Calculated properties

TiNbCN (space group P3m1)
functional: PBE
DOS within ~0.2 eV of E_F: 0.733 states/eV per atom
average band velocity magnitude at E_F: 2.464 10⁵ m/s

trigonal Se2Sn3Te(11-20) surface (space group P-3m1), film 4.4 angstroms in thickness
functional: revTPSS
remark: doubtful: it includes the strain energy of another functional's geometry
surface energy: 0.19 J/m2

CdRh2O4 (space group Fd-3m)
functional: PBEsol
remark: doubtful
total (electronic + ionic) dielectric constant: 13.0

trigonal CN2Ti3(10-10) surface (space group P-3m1), film 5.2 angstroms in thickness
functional: SevenNet-l3i5 (machine-learned potential)
surface energy: 2.78 J/m2

tetragonal germanium oxide(001) surface (space group P43212), film 7.3 angstroms in thickness
functional: HSE06@PBE
conduction band minimum below the vacuum level: 5.77 eV

monoclinic MoO6W (space group Pm), 2D sheet, layer number N = 1
functional: PBE
remark: doubtful
conduction band minimum below the vacuum level: 7.12 eV

triclinic AlGa4In2O12Sc (space group P1)
functional: MACE-MPA-0 (machine-learned potential)
remark: doubtful: it relaxed to a cell whose proportions differ from the given one's by over 8%
volume: 11.9 A^3/atom

orthorhombic Ga2S2SeTeTl2 (space group Pma2)
functional: HSE06
theoretical E_gap: 0.86 eV

monoclinic AlGa3O6 (space group Cm), sulfur at the oxygen position (site 2 of 6), 1 out of 18
functional: r2SCAN
remark: doubtful: it includes the strain energy of another functional's geometry
substitution energy: 4.58 eV

WMo2 (space group Cmcm), (001) surface, 8.9 Å film
functional: r2SCAN
remark: doubtful: it includes the strain energy of another functional's geometry
surface energy: 3.21 J/m2

AuBr (space group P42/ncm), sheet, 3 layers
functional: HSE06@PBE
conduction band minimum below the vacuum level: 3.22 eV

orthorhombic HfN3TiV (space group Imm2)
functional: optB88-vdW
remark: doubtful: it includes the strain energy of another functional's geometry
enthalpy of formation: -1.88 eV per atom

hexagonal AlN3Sr3(0001) surface (space group P63/m), film 13.3 angstroms in thickness
functional: PBE
conduction band minimum below the vacuum level: 2.67 eV

PtSSe (space group C2/m), neutral S vacancy, 36-atom cell, from the pure elements
functional: PET-MAD-S 1.6 (machine-learned potential)
remark: doubtful: it includes the strain energy of another functional's geometry
defect formation energy: 2.21 eV

tetragonal BaCu2O5Y (space group P4/mmm), neutral oxygen monovacancy (site 2 of 2), calculated in a cell of 36 atoms
functional: PBE
remark: doubtful
DOS within ~0.4 eV of E_F: 0.351 states/eV per atom

niningerite (magnesium monosulfide), neutral sulfur monovacancy, calculated in a cell of 32 atoms
functional: PBE
mean outward relaxation of the nearest neighbours around the defect: -0.070 Å
maximum displacement of a host atom from its unrelaxed position: 0.070 Å

rhombohedral AlGaPSb (space group R3m)
functional: PBE
frequency of the lowest Γ-point optical mode (negative values denote imaginary frequencies): 70.33 1/cm

Pb2TeS (space group R-3m), (11-20) surface, 6.5 Å film
functional: r2SCAN
ionization potential: 4.46 eV

delafossite CoO2Pt(11-20) surface, film 8.4 angstroms in thickness
functional: LDA+U
DOS within ~0.2 eV of E_F: 0.367 states/eV per atom

orthorhombic O6SbSr2V (space group Amm2)
functional: r2SCAN
remark: doubtful: it includes the strain energy of another functional's geometry
enthalpy of formation: -2.48 eV per atom

orthorhombic B4ThTi (space group Cmmm), lutetium at the thorium position, 1 out of 4
functional: SevenNet-0 (machine-learned potential)
substitution energy: -0.14 eV

monoclinic nickel diphosphide(001) surface, film 12.1 angstroms in thickness
functional: HSE06
work function Φ: 5.01 eV

beta-trisilicon tetranitride
functional: HSE06@PBE
theoretical largest energy gap near the Fermi level: 5.785 eV
theoretical E_LUMO − E_HOMO: 5.785 eV
measured: Si3N4 (amorphous): band gap 5.0 eV (approximate value)

orthorhombic HfO8SiSn2 (space group Pmmm)
functional: PBEsol
electron effective mass m*: 0.28 m0

orthorhombic HfN2Ti (space group Pmmn)
functional: r2SCAN
volume: 10.6 A^3/atom

orthorhombic Ge2Pb3SiSn2 (space group Fmm2)
functional: PBEsol
mass per unit volume: 6.799 g/cc
⟨d_NN⟩: 2.676 Å
a-axis lattice constant: 8.913 Å
b-axis lattice constant: 8.961 Å
c-axis length: 12.63 Å
average bond length from Si to its 4 closest atoms: 2.639 Å

rock-salt LiCl (space group Fm-3m), (001) surface, 12.8 Å film
functional: PBEsol
ionization potential: 7.04 eV

trigonal MgO2Zn(11-20) surface (space group P3m1), film 8.2 angstroms in thickness
functional: HSE06@PBE
theoretical E_gap: 3.79 eV
measured: MgO2Zn (alloy, P63mc): band gap 4.5 eV (film)

rhombohedral AsCdPSn(11-20) surface (space group R3m), film 4.2 angstroms in thickness
functional: PBEsol
ionization potential: 5.41 eV

monoclinic GePt4Si3 (space group Pm), aluminum at the silicon position (site 2 of 3), 1 out of 12
functional: PBEsol
a-axis lattice constant: 5.633 Å
b-axis lattice constant: 3.615 Å
c-axis length: 5.990 Å
mean dopant-site bond length (CN = 8): 2.657 Å
relative change in volume per atom: 0.175 %

CdTiCl6 (space group C2)
functional: LDA
Hill-averaged shear modulus G_H: 7.67 GPa
polycrystalline Young's modulus (Hill): 20.01 GPa
Poisson's ratio (Hill): 0.304

PtPdGeSi (space group P21/m), (010) surface, 3.6 Å film
functional: PET-MAD-S 1.6 (machine-learned potential)
surface energy: 1.01 J/m2